First-principles data

Pt3PdGeSi3 in Pm, +0.5% biaxial strain in the (010) plane by r2SCAN → volume 15.4 Å³ per atom
Mg1 S6 Zn5 in Cm by PBE0@PBE → calculated band gap 4.06 eV
wurtzite AlN by PW91 → bulk modulus 195 GPa [observed: bulk modulus = 211 GPa (wurtzite)]
Rb2Mn3ZrF12 in R-3m by PBE+U → largest spin moment on one atom 4.670 μB
Hf2 In1 K1 Se6 in Amm2, pressurized to 6 GPa by LDA → calculated band gap 0.00 eV
O4 Ti1 Zr1 in P2/c by rigid-ion Morse (force field) → volume 12.8 Å³ per atom
Mn5 Sn2 Ti1 in Amm2, (100)-plane biaxial strain: -1.5% by PBE (remark: doubtful) → volume 14.3 Å³ per atom
W3MoSe8 in Imm2, -0.8% biaxial strain in the (010) plane by GFN1-xTB (tight binding) → energy relative to the unstrained cell 1.441 meV/atom, mean in-plane stress, positive in tension -1.546 GPa
Ta3NbO10 in Pm, -0.8% biaxial strain in the (001) plane by LDA → mean electron mass 0.49 electron masses
Hf1 Nb1 O6 Pb2 in P4/mmm, -1% uniaxial deformation along [001] by PBE (remark: doubtful) → density of states at the Fermi level 0.407 states/eV per atom
Mo1 Se2, two-dimensional crystal, uniaxial strain εyy = -1.2%, y in-plane and ⊥ shortest lattice vector by LDA → electron affinity 3.76 eV
Ga1 In3 N4 in Pm, (001)-plane biaxial strain: +1% by GFN1-xTB (tight binding) → volume 16.3 Å³ per atom
Ni1 O3 P1, two-dimensional crystal by PBEsol (remark: not the ground state) → net moment 0.40 μB per atom
Al1 Cu2 Ga1 O4 in P-3m1 by GW (G0W0@PBE) → calculated smallest direct gap 3.252 eV
K1 Mg1 N2 Sc1 in P-4m2 by r2SCAN → bulk modulus 51 GPa
Cu3 Ni3 Sn2 in Pmm2, (001)-plane biaxial strain: +0.5% by PBE → volume 13.7 Å³ per atom
Cu2ZnSnS3Se in P1, +2.4% uniaxial strain along [010] by r2SCAN → volume 20.7 Å³ per atom
Cd1 Te1 in P63/mmc by LDA → density of states within about 0.2 eV of the Fermi level 0.228 states/eV per atom, mean Fermi velocity 4.962 10⁵ m/s
As2 Ga1 In1 in P3m1 by LDA → energy of formation -0.22 eV per atom
F4 K1 Tl1 in I4/mcm by PBE (remark: doubtful) → hole mass (harmonic mean over directions) 3.533 m_e
PbHgSSe in R3m by PBE → energy of formation -0.25 eV per atom
Ag1 Cu7 O4 in R-3m by PBE → mean electron mass 1.00 electron masses
Al1 Ga1 Mg1 O4 in R3m, pressurized to 9 GPa by HSE06 → calculated smallest direct gap 5.081 eV
Co1 F4 Li1 in P21/c by PBE+U → lattice constant a 5.505 Å, lattice constant b 4.741 Å, lattice constant c 5.621 Å, β of the conventional cell 114.6 ° [observed: a = 5.435, b = 4.653, c = 5.539 Å (170 K, neutron powder diffraction, on the paper's own axes)]